| Crystal | Symmetry | Case | Theory | Remark | Result | measured |
|---|---|---|---|---|---|---|
| cubic Co1 Ni1 Si1 | F4̄3m | - | LDA | - | lattice constant a 5.236 Å; density 6.744 g/cm³; mean distance to the nearest neighbour 2.267 Å | - |
| Pb2ZrTiO6 | P4/mmm | - | PBEsol | doubtful | electron effective mass 0.75 m_e | - |
| rhombohedral Al1 In1 N2 | R3m | on the lattice of InGaN2 | rev-vdW-DF2 | - | electron effective mass 0.08 m_e | - |
| cubic Ge4 Si3 Sn1 | P4̄3m | - | SevenNet-0 (machine-learned potential) | - | lowest optical phonon at the zone centre (negative if imaginary) 82.55 cm⁻¹ | - |
| Y2HfSiO7 | Cm | +1% uniaxial strain along [001] | PBE0@PBE | - | theoretical smallest direct gap 7.352 eV | - |
| orthorhombic Mo3 Nb1 | Cmmm | +2% uniaxial strain along [010] | r²SCAN | - | density of states within about 0.2 eV of the Fermi level 0.478 states/eV per atom; mean Fermi velocity 7.421 10⁵ m/s; energy relative to the unstrained cell 4.750 meV/atom; uniaxial stress, positive in tension 4.877 GPa | - |
| monoclinic Ge1 N4 Sn1 Zn2 | Pc | - | PBEsol | - | shortest distance from Ge to its first shell of neighbours 1.863 Å; longest distance from Ge to its first shell of neighbours 1.902 Å | - |
| monoclinic Cd1 O8 W2 Zn1 | P2 | at 10 GPa | PET-OMat-S (machine-learned potential) | - | volume 11.6 Å³/atom | - |
| HgZn2SeTe2 | P3m1 | -3.6% biaxial strain in the (0001) plane | PBEsol | - | lattice constant a 4.137 Å; lattice constant c 10.87 Å; density 6.856 g/cm³; mean distance to the nearest neighbour 2.550 Å; shortest distance from Te to its first shell of neighbours 2.582 Å; longest distance from Te to its first shell of neighbours 2.752 Å | - |
| B1 ZrC | - | - | PBEsol+SOC | - | density of states within about 0.2 eV of the Fermi level 0.152 states/eV per atom; mean Fermi velocity 5.351 10⁵ m/s | - |
| rhombohedral Cl12 Cs4 Hf1 Ti1 | R3̄m | - | PBEsol | - | lattice constant a 7.254 Å; lattice constant c 35.51 Å; density 3.643 g/cm³; mean distance to the nearest neighbour 2.661 Å; shortest distance from Cs to its first shell of neighbours 3.608 Å; longest distance from Cs to its first shell of neighbours 3.653 Å | - |
| In2GeSiO7 | Cm | +1.2% biaxial strain in the (010) plane | PBE | - | energy relative to the unstrained cell 1.948 meV/atom; mean in-plane stress, positive in tension 2.223 GPa | - |
| orthorhombic Hf1 Si1 | Cmmm | - | PET-OMat-S (machine-learned potential) | doubtful: it relaxed to a cell whose proportions differ from the given one's by over 8% | volume 17.8 Å³/atom | Hf1 Si1 (Pnma): volume 16.97 Å³/atom (diffraction) |
| orthorhombic Li1 Mg1 O4 V1 | Cmcm | - | PBE+U | - | largest spin moment on one atom 0.000 μB | - |
| cubic CsPbBr3 | Pm-3m | +2% biaxial strain in the (111) plane, other dimensions held | HSE06 | - | theoretical smallest direct gap 2.429 eV | - |
| trigonal As2 Cu2 Sr1 | P3̄m1 | - | r²SCAN | - | density 5.870 g/cm³; mean distance to the nearest neighbour 2.535 Å; lattice constant a 4.052 Å; lattice constant c 7.251 Å; mean distance from the Cu site to its 4 nearest neighbours 2.436 Å | - |